First-principles data

* BaZnO in Cmcm: r²SCAN V/N 19 A^3/atom
* Mn4CoSiB2 in C2/m: r²SCAN V/N 10 A^3/atom
* Ag3PtSbTe4 in No. 14: r²SCAN+rVV10 V/N 25 A^3/atom
* CaCdAlAsS2 in No. 160: r²SCAN+rVV10 V/N 24 A^3/atom
* Ga(CO3)F in No. 2: r²SCAN+rVV10 V/N 10 A^3/atom
* zirconium(IV) selenide in No. 59: r²SCAN+rVV10 V/N 27 A^3/atom
* Ta2Mn2Fe2Si5 in Ibam: r²SCAN V/N 13 A^3/atom
* CuInGe2P4 in P-42c: r²SCAN+rVV10 V/N 20 A^3/atom
* cubic perovskite BaMoO3: vdW-DF3-opt2 V/N 13 A^3/atom
* Pt3S2 (platinum sulfide) in No. 71: r²SCAN+rVV10 V/N 17 A^3/atom
* Hf-Ni-Ga compound Hf2Ni6Ga5 in No. 200: r²SCAN V/N 13 A^3/atom
* CaNb2S6 in P21/c: r²SCAN V/N 20 A^3/atom
* InCrO4 (indium chromium oxide) in No. 63: r²SCAN+U V/N 13 A^3/atom
* Y-Ti-Al compound Y2TiAl in No. 143: r²SCAN V/N 24 A^3/atom
* Ge3Se4 in No. 143: r²SCAN+rVV10 V/N 27 A^3/atom
* SrSc2SiO6 in No. 5: r²SCAN V/N 13 A^3/atom
* FeRhO2(SO4) in P2/c: r²SCAN+U+rVV10 V/N 11 A^3/atom
* calcium dicarbide in No. 12: r²SCAN V/N 15 A^3/atom; vs lab value: CaC2 (P-1): volume = 16.32 Å³/atom (diffraction)
* YB3C3 in No. 223: r²SCAN V/N 8 A^3/atom
* Ca-Fe-Al compound CaFeAl2 in No. 63: r²SCAN V/N 20 A^3/atom
* Mn-Fe-Ru compound MnFeRu2 in No. 25: r²SCAN V/N 13 A^3/atom
* Sr-Sc-Pd compound SrSc4Pd5 in No. 123: r²SCAN V/N 19 A^3/atom
* HfV(BO3)2 in No. 148: r²SCAN+U V/N 10 A^3/atom
* (H3O)FeO(AsF6)2 in No. 62: r²SCAN+U+rVV10 V/N 11 A^3/atom
* CuPdTe3 (copper palladium telluride) in No. 166, NM calculation: r²SCAN+rVV10 V/N 25 A^3/atom
* SmAlSF4 in No. 2: r²SCAN+rVV10 V/N 15 A^3/atom
* Y-Co-Ni compound Y2CoNi9 in No. 65: r²SCAN V/N 13 A^3/atom
* NdBiPtO6 in P-31c, no spin: r²SCAN+rVV10 V/N 14 A^3/atom
* Ga4Ru3O12 (gallium ruthenium oxide) in No. 14: r²SCAN V/N 10 A^3/atom
* NaLuZnWO6 in No. 4: r²SCANh V/N 11 A^3/atom
* AuGa3O6 in Pmna: r²SCAN V/N 12 A^3/atom
* Sc2Ge2Te5 in No. 8: r²SCAN+rVV10 V/N 29 A^3/atom